Computed values

compound, symmetry, case, theory, remark, result, observed
MgLa2SiO6, "R-3, rhombohedral", (0001)-plane biaxial strain: -1.2%, SCAN, -, hole mass (harmonic mean over directions) 1.772 m_e, -
C2H10N2O5, P21212, "+2.4% biaxial strain in the (100) plane, other dimensions held", SevenNet-0+D3(BJ) (machine-learned potential), -, "energy relative to the unstrained cell 2.051 meV/atom; mean in-plane stress, positive in tension 1.600 GPa", -
MgCd4O5, I4/m, -1% uniaxial strain along [100], DFT (r2SCAN), -, computed band gap 0.49 eV, -
ordered Mg0.8Zn0.2S0.2Se0.8, "P1, triclinic", uniaxial strain ∥ [001]: -1%, DFT (r2SCAN), -, volume 24.6 Å³/atom, -
ordered In0.5Ga0.25Al0.25Se, "I-4, tetragonal", lattice parameters set to In2GaAlS4 values, B1WC, -, computed smallest direct gap 1.980 eV, -
Lu4FeCd3, "P4/mmm, tetragonal", -, PET-OMat-S (machine-learned potential), doubtful: it relaxed to a cell whose proportions differ from the given one's by over 8%; without LO-TO splitting, highest zone-center phonon frequency 158 cm-1, -
ZrPt3Ge4, "Pm, monoclinic", lattice parameters set to ZrNi3Ge4 values, DFT (PBEsol), -, density of states within about 0.2 eV of the Fermi level 0.358 states/eV per atom, -
ordered Mg0.25Cd0.75S, "R-3m, rhombohedral", -, SevenNet-l3i5 (machine-learned potential), -, elastic constant C44 27.73 GPa; Poisson's ratio (Hill average) 0.316; longitudinal speed of sound in a polycrystal 4.731 km/s; transverse speed of sound in a polycrystal 2.454 km/s; elastic Debye temperature 300.4 K, -
SrCaFeN2, "C2/m, monoclinic", -, PBEsol0, -, computed band gap 2.91 eV, -
VCu8, I4/mmm, +3% uniaxial strain along [001], DFT (PBEsol), not the ground state, volume 11.7 Å³/atom, -
TiTaMn4, P-3m1, -, MVS, doubtful, net magnetic moment 0.81 μB/atom, -
Ti5Pb3, P63/mcm, -, rev-vdW-DF2, -, density of states within about 0.4 eV of the Fermi level 1.082 states/eV per atom, -
Ta3Ir2PdGaAlIn, "Pm, monoclinic", uniaxial strain ∥ [001]: -0.75%, DFT (PBEsol), -, volume 15.9 Å³/atom, -
Ti3IrCo2, "P-3m1, trigonal", -, MACE-MPA-0 (machine-learned potential), -, bulk modulus 180 GPa, -
Sr3Al3Ge2TaO14, "P321, trigonal", -, DFT (PBEsol), -, lowest optical phonon at the zone centre (negative if imaginary) 66.23 cm⁻¹; mean electronic relative permittivity 3.432; long-wavelength refractive index (mean over directions) 1.853; birefringence (extraordinary less ordinary index) 0.045, -
Li2YLuS4, "I-4m2, tetragonal", -, WC, -, formation energy -1.99 eV/atom, -
ordered Hf0.25Ti0.75O2, "C2/m, monoclinic", -, DFT (r2SCAN), -, computed smallest direct gap 2.340 eV, -
zirconium triselenide, -, "freestanding sheet, biaxially strained in plane by +1.2%", DFT (PBEsol), -, "energy relative to the unstrained cell 2.437 meV/atom; mean in-plane stress, positive in tension 1.338 N/m", -
Mo7RhNi2, "P3m1, trigonal", lattice parameters set to Ru7RhNi2 values, PBEsol+SOC, -, density of states within about 0.2 eV of the Fermi level 0.937 states/eV per atom, -
Fe3Co3Pt2, Pmm2, -, MACE-MPA-0 (machine-learned potential), -, lowest optical phonon at the zone centre (negative if imaginary) 54.87 cm⁻¹, -
Zr2NiSbP, "P63/mmc, hexagonal", (0001)-plane biaxial strain: +3.6%, MACE-MPA-0 (machine-learned potential), -, volume 18.9 Å³/atom, -
C10H12Br2CuN4O2, "P-1, triclinic", under 2 GPa, r2SCAN+D3(BJ)-ATM, -, largest spin moment on one atom 0.555 μB, -
Ru2NiAl3, "P4/mmm, tetragonal", -, DFT (r2SCAN), -, lattice constant a 2.977 Å; lattice constant c 8.683 Å; density 7.376 g/cm³; mean distance to the nearest neighbour 2.541 Å, -
PbZn3SSe3, "Pmm2, orthorhombic", -, DFT (PBEsol), doubtful, hole mass (harmonic mean over directions) 0.669 m_e, -
Mg4PdZn2, "R-3m, rhombohedral", -, PET-OMat-S (machine-learned potential), -, shear modulus (Hill average) 24.37 GPa; Young's modulus (Hill average) 63.08 GPa; elastic constant C11 91.08 GPa; elastic constant C12 47.37 GPa; elastic constant C13 22.28 GPa; elastic constant C33 95.62 GPa, -
CaGeC2O6, "R-3, rhombohedral", -, PBE0-1/3, -, computed band gap 6.38 eV, -
Ag2HgSiSeTe3, "Cm, monoclinic", Cm atomic arrangement with 50% mixed pairs, TPSS, doubtful: it includes the strain energy of another functional's geometry, formation energy 0.00 eV/atom, -
C6H11NO5, "P1, triclinic", -, HSE06+D3, -, volume 7.9 Å³/atom, "volume 8.15 Å³/atom (150 K, diffraction)"
Sc2In3YN6, "P3m1, trigonal", -, N12, -, lowest optical phonon at the zone centre (negative if imaginary) 60.70 cm⁻¹; mean electronic relative permittivity 9.593; long-wavelength refractive index (mean over directions) 3.097, -
BaMgCu, "P4/nmm, tetragonal", -, DFT (r2SCAN), -, volume 30.3 Å³/atom, -
TiPt2CoGe2, "P-6m2, hexagonal", -, PBEsol+DMFT, -, largest lasting moment of a d shell in the paramagnet 0.451 μB; largest instantaneous moment of a d shell 1.654 μB; mass enhancement of the quasiparticles 1.387, -
benzonitrile, "Pc, monoclinic", -, r2SCAN+D3(BJ), -, mean electron effective mass 2.21 m_e, -